rhombohedral LiNiPO₄ in No. 148 by PBE → mean atomic volume 11 A^3/atom [measured: LiNiPO4 (Pnma): volume = 9.81 Å³/atom (diffraction)]
GeSi3 in P3m1, +1.5% biaxial strain in the (0001) plane by LDA → strain energy per atom 6.172 meV atom⁻¹, average in-plane stress (σ_xx + σ_yy)/2 (tensile > 0) 3.165 GPa
tetragonal NaBiTi₂O₆ in No. 121 by HSE06 → calculated electronic band gap 3.6 eV [measured: NaBiTi2O6 (alloy, R3c): band gap = 3.26 eV (diffuse reflectance)]
rhombohedral ZnTlScO₄ in No. 160 by PBE → bulk modulus 130 GPa
CoNiSn2 in Pnnm by BLYP → electronic density of states near the Fermi level (within about 0.2 eV) 0.679 states/eV per atom
Mg3ZnSn2O8 in R-3m by PBEsol (remark: doubtful) → hole eff. mass (directional harmonic avg.) 1.868 m0
monoclinic Ba₄InNbO₈ in No. 12, +3% biaxial strain in the (100) plane, other dimensions held by MACE-MPA-0 (machine-learned potential) → strain energy per atom 18.62 meV atom⁻¹, average in-plane stress (σ_xx + σ_yy)/2 (tensile > 0) 5.301 GPa
rhombohedral Ba₂LaTaO₆ in No. 148 by PBE → formation energy per atom -3.1 eV/atom
cubic Cs₂FeCdC₆N₆ in No. 225 by TPSS → calculated electronic band gap 4.3 eV
α-cristobalite GeO₂ in No. 92 by PBE → formation energy per atom -1.6 eV/atom [measured: GeO2 (phase not stated): formation enthalpy = -551 kJ/mol (298 K)]
monoclinic K₂Ti₃VO₉ in No. 12 by r2SCAN → net magnetization 0.1 Bohr magnetons per atom
HfGe2SiO8 in Pm, +1.6% biaxial strain in the (001) plane, other dimensions held by PBEsol → avg. NN distance r_NN 1.889 Å, minimum first-shell coordination distance d_min of Hf 2.024 Å, longest Hf–X distance (X = first-shell neighbor) 2.127 Å
tetragonal Ti₄TaC₅ in No. 139 by MACE-MPA-0 (machine-learned potential) → formation energy per atom -0.9 eV/atom
rhombohedral YAl₃O₆ in No. 146, +0.8% uniaxial strain along [0001] by PBEsol → strain energy per atom 0.454 meV atom⁻¹, axial stress under uniaxial loading (tensile positive) 2.196 GPa
monoclinic AgCuSnSe₃ in No. 8, -0.75% uniaxial strain along [100] by PBEsol → calculated electronic band gap 0.0 eV
trigonal Ga₂AlAs₃ in No. 156 by LDA → calculated direct gap E_g,dir 0.777 eV
HfSiO4 in F-43m by PBE → bulk modulus 106 GPa
LaTe₂I₂, atomically thin sheet, on the lattice of HfTe2I2 by r2SCAN → CBM depth below vacuum 5.0 eV
orthorhombic Ga₂B₂N₃P in No. 38 by PET-OMAD-S (machine-learned potential) → mean atomic volume 10 A^3/atom
tetragonal Fe₂PtPd₅ in No. 123 by LDA (VWN) → electronic density of states near the Fermi level (within about 0.2 eV) 1.083 states/eV per atom, spin polarization around the Fermi energy -50.60 %, largest local magnetic moment (spin contribution) 3.239 μB
trigonal Sc₂InN₃ in No. 164, +1.2% shear strain between [0001] and [1-100] by PBE (remark: doubtful) → m_e* 0.36 m0
monoclinic Zr₂TiTaSi₈ in No. 3 by PBEsol → formation energy per atom -0.6 eV/atom
orthorhombic Sn in No. 65 by MACE-MPA-0 (machine-learned potential) → mean atomic volume 29 A^3/atom [measured: Sn (I41/amd): volume = 27.06 Å³/atom (298 K, diffraction)]
orthorhombic FeCdIn₈ in No. 21, +3.6% shear strain between [010] and [100] by PBEsol → avg. NN distance r_NN 2.699 Å, minimum first-shell coordination distance d_min of In 2.645 Å, longest In–X distance (X = first-shell neighbor) 3.515 Å